compound & space group & case & functional & remark & result & experiment \\
\hline
Cu2 Ni1 Pt1 & F$\bar{4}$3m & - & DFT-PBEsol & doubtful: the cell is unstable against strain in DFT & elastic constant C$_{11}$ 181.9 GPa; elastic constant C$_{12}$ 217.9 GPa; elastic constant C$_{44}$ 115.2 GPa & - \\
B1 Nb1 V1 & P3m1 & - & DFT-PBEsol & doubtful: the cell is unstable against strain in DFT & elastic constant C$_{11}$ 343.4 GPa; elastic constant C$_{12}$ 136.3 GPa; elastic constant C$_{13}$ 108.9 GPa; elastic constant C$_{33}$ 308.1 GPa; elastic constant C$_{44}$ 7.33 GPa & - \\
Cu1 Ga1 Se2 & R$\bar{3}$m & - & DFT-PBEsol & - & elastic constant C$_{11}$ 77.09 GPa; elastic constant C$_{12}$ 31.19 GPa; elastic constant C$_{13}$ 38.94 GPa; elastic constant C$_{33}$ 235.0 GPa; elastic constant C$_{44}$ 1.56 GPa & - \\
Au1 Pd1 Sb1 Si1 & P3m1 & - & DFT-PBEsol & doubtful: the cell is unstable against strain in DFT & elastic constant C$_{11}$ 143.1 GPa; elastic constant C$_{12}$ 103.1 GPa; elastic constant C$_{13}$ 97.79 GPa; elastic constant C$_{33}$ 167.7 GPa; elastic constant C$_{44}$ -16.71 GPa & - \\
NaPCO & R3m & - & SevenNet-0 (machine-learned potential) & doubtful: the cell is unstable against strain in DFT & elastic constant C$_{11}$ 12.04 GPa; elastic constant C$_{12}$ 19.57 GPa; elastic constant C$_{13}$ 5.91 GPa; elastic constant C$_{33}$ 17.28 GPa; elastic constant C$_{44}$ 0.72 GPa & - \\
Mg1 Se2 Zn1 & R$\bar{3}$m & - & PW91 & - & elastic constant C$_{11}$ 104.7 GPa; elastic constant C$_{12}$ 55.91 GPa; elastic constant C$_{13}$ 37.10 GPa; elastic constant C$_{33}$ 123.5 GPa; elastic constant C$_{44}$ 13.40 GPa & - \\
Al1 Ru1 Ta2 & I4/mmm & - & PET-OMAD-S (machine-learned potential) & doubtful: it relaxed to a cell whose proportions differ from the given one's by over 8% & elastic constant C$_{11}$ 208.5 GPa; elastic constant C$_{12}$ 244.8 GPa; elastic constant C$_{13}$ 178.1 GPa; elastic constant C$_{33}$ 268.5 GPa; elastic constant C$_{44}$ 64.38 GPa & - \\
Cu1 Nb1 & P6$_{3}$/mmc & - & vdW-DF2 & - & elastic constant C$_{11}$ 144.2 GPa; elastic constant C$_{12}$ 150.8 GPa; elastic constant C$_{13}$ 110.2 GPa; elastic constant C$_{33}$ 172.6 GPa; elastic constant C$_{44}$ 49.52 GPa & - \\
C2 Hf1 Si1 & R3m & -1% strain applied along the [0001] axis & DFT-PBEsol & - & elastic constant C$_{11}$ 289.5 GPa; elastic constant C$_{12}$ 100.5 GPa; elastic constant C$_{13}$ 107.3 GPa; elastic constant C$_{33}$ 377.8 GPa; elastic constant C$_{44}$ -11.77 GPa & - \\
CaGeN2 & R-3m & - & PET-MAD-S 1.6 (machine-learned potential) & doubtful: the cell is unstable against strain in DFT & elastic constant C$_{11}$ 83.19 GPa; elastic constant C$_{12}$ 24.71 GPa; elastic constant C$_{13}$ 42.03 GPa; elastic constant C$_{33}$ 222.4 GPa; elastic constant C$_{44}$ -2.92 GPa & - \\
Al1 C1 Nb1 & P4/nmm & - & DFT-PBEsol & doubtful: the cell is unstable against strain in DFT & elastic constant C$_{11}$ 306.6 GPa; elastic constant C$_{12}$ 214.8 GPa; elastic constant C$_{13}$ 99.35 GPa; elastic constant C$_{33}$ 157.7 GPa; elastic constant C$_{44}$ -16.20 GPa & - \\
Ge2 Pt1 Rb2 & P$\bar{3}$m1 & - & DFT-PBEsol & - & elastic constant C$_{11}$ 14.50 GPa; elastic constant C$_{12}$ 14.17 GPa; elastic constant C$_{13}$ 2.18 GPa; elastic constant C$_{33}$ 200.7 GPa; elastic constant C$_{44}$ -1.20 GPa & - \\
Al1 Cu2 Pt1 & Fm$\bar{3}$m & in the ZrCu$_{2}$Al lattice & MACE-MPA-0 (machine-learned potential) & - & elastic constant C$_{11}$ 60.91 GPa; elastic constant C$_{12}$ 93.18 GPa; elastic constant C$_{44}$ 49.08 GPa & - \\
Ca2ZnAs2 & I4/mmm & - & PBEsol+D3(BJ) & doubtful: the cell is unstable against strain in DFT & elastic constant C$_{11}$ 83.33 GPa; elastic constant C$_{12}$ 36.89 GPa; elastic constant C$_{13}$ 2.10 GPa; elastic constant C$_{33}$ 95.45 GPa; elastic constant C$_{44}$ -11.59 GPa & - \\
Nb3Au5 & Im-3m & - & PET-OMAD-S (machine-learned potential) & doubtful: the cell is unstable against strain in DFT & elastic constant C$_{11}$ 172.1 GPa; elastic constant C$_{12}$ 191.7 GPa; elastic constant C$_{44}$ 73.56 GPa & - \\
HgBe2P2 & P-3m1 & - & PET-MAD-S 1.6 (machine-learned potential) & - & elastic constant C$_{11}$ 136.8 GPa; elastic constant C$_{12}$ 65.73 GPa; elastic constant C$_{13}$ 51.88 GPa; elastic constant C$_{33}$ 105.8 GPa; elastic constant C$_{44}$ -56.99 GPa & - \\
HfNb2C & P63/mmc & - & PET-OMat-S (machine-learned potential) & - & elastic constant C$_{11}$ 169.6 GPa; elastic constant C$_{12}$ 200.9 GPa; elastic constant C$_{13}$ 90.95 GPa; elastic constant C$_{33}$ 270.7 GPa; elastic constant C$_{44}$ 22.82 GPa & - \\
RbSe3Cl & R3m & - & SevenNet-l3i5 (machine-learned potential) & doubtful: it relaxed to a cell whose proportions differ from the given one's by over 8% & elastic constant C$_{11}$ 26.79 GPa; elastic constant C$_{12}$ 36.80 GPa; elastic constant C$_{13}$ 9.95 GPa; elastic constant C$_{33}$ 13.28 GPa; elastic constant C$_{44}$ -2.02 GPa & - \\
PtAg & P4/mmm & on the lattice of PtZn & PET-MAD-S 1.6 (machine-learned potential) & - & elastic constant C$_{11}$ 304.3 GPa; elastic constant C$_{12}$ 265.5 GPa; elastic constant C$_{13}$ 320.0 GPa; elastic constant C$_{33}$ 332.4 GPa; elastic constant C$_{44}$ 177.1 GPa & - \\
Cu2 Ta1 Ti1 & P$\bar{6}$m2 & - & SevenNet-0 (machine-learned potential) & - & elastic constant C$_{11}$ 128.0 GPa; elastic constant C$_{12}$ 155.1 GPa; elastic constant C$_{13}$ 112.8 GPa; elastic constant C$_{33}$ 179.1 GPa; elastic constant C$_{44}$ 40.32 GPa & - \\
Cr1 Pb2 & P6$_{2}$22 & - & SevenNet-l3i5 (machine-learned potential) & - & elastic constant C$_{11}$ 56.05 GPa; elastic constant C$_{12}$ 47.01 GPa; elastic constant C$_{13}$ 32.55 GPa; elastic constant C$_{33}$ 53.63 GPa; elastic constant C$_{44}$ -36.13 GPa & - \\
C2 Mo1 Si1 & P$\bar{4}$m2 & - & PET-OMAD-S (machine-learned potential) & - & elastic constant C$_{11}$ 326.9 GPa; elastic constant C$_{12}$ 106.5 GPa; elastic constant C$_{13}$ 195.2 GPa; elastic constant C$_{33}$ 339.0 GPa; elastic constant C$_{44}$ -16.68 GPa & - \\
LaZn & Pm-3m & - & PET-OMAD-S (machine-learned potential) & - & elastic constant C$_{11}$ 45.09 GPa; elastic constant C$_{12}$ 53.06 GPa; elastic constant C$_{44}$ 29.65 GPa & - \\
P1 S4 Y1 & I$\bar{4}$ & in the InPS$_{4}$ lattice & PET-OMat-S+D3(BJ) (machine-learned potential) & - & elastic constant C$_{11}$ 49.78 GPa; elastic constant C$_{12}$ 32.89 GPa; elastic constant C$_{13}$ 30.78 GPa; elastic constant C$_{33}$ 19.31 GPa; elastic constant C$_{44}$ -2.57 GPa & - \\
C1 Mo1 Ti1 & R3m & - & DFT-PBEsol & doubtful: the cell is unstable against strain in DFT & elastic constant C$_{11}$ 351.2 GPa; elastic constant C$_{12}$ 112.0 GPa; elastic constant C$_{13}$ 165.2 GPa; elastic constant C$_{33}$ 314.0 GPa; elastic constant C$_{44}$ -39.74 GPa & - \\
RuAlN2 & P-4m2 & - & MACE-MPA-0 (machine-learned potential) & doubtful: it relaxed to a cell whose proportions differ from the given one's by over 8% & elastic constant C$_{11}$ 148.4 GPa; elastic constant C$_{12}$ 71.72 GPa; elastic constant C$_{13}$ 105.3 GPa; elastic constant C$_{33}$ 164.7 GPa; elastic constant C$_{44}$ -1.74 GPa & - \\
Al3 Mo1 & Pm$\bar{3}$m & - & DFT-PBEsol & doubtful: the cell is unstable against strain in DFT & elastic constant C$_{11}$ 96.70 GPa; elastic constant C$_{12}$ 156.6 GPa; elastic constant C$_{44}$ 104.6 GPa & - \\
Ag2 Au1 Sb1 & P3m1 & - & SevenNet-0 (machine-learned potential) & doubtful: it relaxed to a cell whose proportions differ from the given one's by over 8% & elastic constant C$_{11}$ 69.21 GPa; elastic constant C$_{12}$ 69.80 GPa; elastic constant C$_{13}$ 72.83 GPa; elastic constant C$_{33}$ 115.2 GPa; elastic constant C$_{44}$ 4.54 GPa & - \\
Ba1 Sb2 Sn2 & P$\bar{3}$m1 & - & PET-MAD-S 1.6 (machine-learned potential) & - & elastic constant C$_{11}$ 42.64 GPa; elastic constant C$_{12}$ 46.13 GPa; elastic constant C$_{13}$ 18.99 GPa; elastic constant C$_{33}$ 41.56 GPa; elastic constant C$_{44}$ 15.90 GPa & - \\
alpha2-Ti$_{3}$Al & - & external pressure of 1.5 GPa & PET-OMAD-S (machine-learned potential) & - & elastic constant C$_{11}$ -115.3 GPa; elastic constant C$_{12}$ 379.0 GPa; elastic constant C$_{13}$ 70.20 GPa; elastic constant C$_{33}$ 191.1 GPa; elastic constant C$_{44}$ 23.40 GPa & Ti3Al (P63/mmc) at ambient pressure: C11 183.2 GPa (single crystal, rectangular parallelepiped resonance), C12 89 GPa (single crystal, rectangular parallelepiped resonance), C13 61.2 GPa, C33 225.1 GPa (single crystal, rectangular parallelepiped resonance), C44 62.4 GPa \\